BaCO3 (Pnma): calculated and measured properties

Formation energy. Calculations give -2.298 eV/atom with SevenNet-l3i5 (machine-learned potential), -2.246 eV/atom with GGA-PBE and -2.553 eV/atom with DFT-LDA. Measurements give -1216 kJ/mol, or -2.521 eV/atom (formation enthalpy, 298 K), -1216.3 kJ/mol, or -2.5212 eV/atom (formation enthalpy, witherite, 298 K), -1218.8 kJ/mol, or -2.5264 eV/atom (formation enthalpy, 298 K) and -1213 kJ/mol, or -2.5144 eV/atom (formation enthalpy, witherite).

Density. Calculations give 4.574 g/cm³ with DFT-LDA and 3.76 g/cm³ with GGA-PBE. In the lab it is 4.3 g/cm³ (synthetic), 4.27 g/cm³ (orthorhombic, given as specific gravity) and 4.29 g/cm³ (293 K).

Volume. Calculations give 17.28 Å³/atom with GGA-PBE, 14.33 Å³/atom with DFT-LDA, 15.79 Å³/atom with PBE+D3(BJ), 16.5 Å³/atom with PET-OMAD-S (machine-learned potential), 15.55 Å³/atom with PET-OMat-S+D3(BJ) (machine-learned potential), 15.97 Å³/atom with SevenNet-l3i5 (machine-learned potential) and 15.54 Å³/atom with MACE-MPA-0+D3(BJ) (machine-learned potential). In the lab it is 15.23 Å³/atom (diffraction) and 15.23 Å³/atom (298 K, diffraction).